HISS predicts that CoNi3 (R-3m) has an atomic volume of 12.4 A^3/atom.
PBEsol gives KNaO (P4/nmm) an atomic volume of 16.3 A^3/atom.
MEAM (force field) predicts that TiPd2 (I4/mmm) (-1% uniaxial strain along [001]) has an atomic volume of 15.1 A^3/atom.
PET-MAD-S 1.6 (machine-learned potential) predicts that RbAsF4 (C2) has an atomic volume of 18.6 A^3/atom.
PBEsol predicts that YAgS2 (P2/m) has an atomic volume of 22.3 A^3/atom.
HSE06 predicts that Mg2Cd3S4Se (R3m) (ε_biax = +0.75% in the (10-10) plane) has an atomic volume of 25.2 A^3/atom.
r²SCAN predicts that CrGaNb2O8 (C2/m) has an atomic volume of 12.5 A^3/atom.
MACE-MPA-0 (machine-learned potential) predicts that Sc2InAlN4 (Pm) (-1% uniaxial strain along [010]) has an atomic volume of 13.6 A^3/atom.
PBEsol predicts that NaTlAg2Te2 (P-3m1) has an atomic volume of 27.0 A^3/atom.
rVV10 predicts that HfZrSnS6 (Cm) (ε_biax = -1% in the (001) plane) has an atomic volume of 23.1 A^3/atom.
HSE06 gives CuNbGe (I4/mmm) an atomic volume of 14.7 A^3/atom.
rev-vdW-DF2 gives Ag2Al (P-62m) an atomic volume of 16.5 A^3/atom.
PBEsol gives GaVO4 (Fd-3m) an atomic volume of 11.5 A^3/atom.
optB88-vdW predicts that Cu2HfBr6 (R-3) has an atomic volume of 27.0 A^3/atom.
r2SCAN+D4 gives In2C3N6 (C2/m) (uniaxial strain ε = -1.5% along [100]) an atomic volume of 11.4 A^3/atom.
PBEsol predicts that In2SnI4 (C2/m) (remark: doubtful: the cell's symmetry or starting geometry may have kept it from a lower structure) has an atomic volume of 42.8 A^3/atom.
SevenNet-0 (machine-learned potential) gives SrSnCl6 (Fm-3m) an atomic volume of 39.0 A^3/atom.
r²SCAN predicts that TaNi2As2 (P-3m1) has an atomic volume of 15.1 A^3/atom.
HSE12s gives YTiCu2 (P4/mmm) (remark: doubtful) an atomic volume of 18.2 A^3/atom.
vdW-DF-cx predicts that MoPt2 (Immm) (ε_biax = +1.6% in the (100) plane) has an atomic volume of 15.3 A^3/atom. In experiments on unstrained MoPt2 (Immm), the volume is 14.77 Å³/atom (diffraction).
PET-MAD-S 1.6 (machine-learned potential) gives SrHgSi (P63/mmc) an atomic volume of 26.1 A^3/atom.
MACE-MPA-0 (machine-learned potential) gives TaVCrRu (P4mm) an atomic volume of 14.2 A^3/atom.
optPBE-vdW gives ZrGeO4 (I41/amd) an atomic volume of 12.1 A^3/atom. In the lab, ZrGeO4 (I41/a) shows a volume of 10.41 Å³/atom (diffraction).
PBEsol gives RhZr2 (I4/mcm) an atomic volume of 19.2 A^3/atom.
PBEsol gives Mg2Zn3Se4Te (R3m) an atomic volume of 25.0 A^3/atom.
rVV10 gives ZnGa2SnO6 (P-3m1) an atomic volume of 12.2 A^3/atom.
PET-MAD-S 1.6 (machine-learned potential) gives cuprite Cu2O an atomic volume of 12.7 A^3/atom. As measured, it has a volume of 12.96 Å³/atom (diffraction).
HSE12s gives Ti2SiC (R3m) an atomic volume of 12.6 A^3/atom.
HISS predicts that ZrFe4Au (F-43m) (-0.5% biaxial strain in the (001) plane) has an atomic volume of 14.9 A^3/atom.
HSE06 gives Au3ZnGa2 (P4/mmm) an atomic volume of 17.0 A^3/atom.
optB88-vdW predicts that B19 TiPd has an atomic volume of 15.6 A^3/atom. Experiment gives TiPd (Pm-3m) a volume of 16.08 Å³/atom (diffraction).
LDA predicts that Sc2BiSb5S12 (P1) has an atomic volume of 24.5 A^3/atom.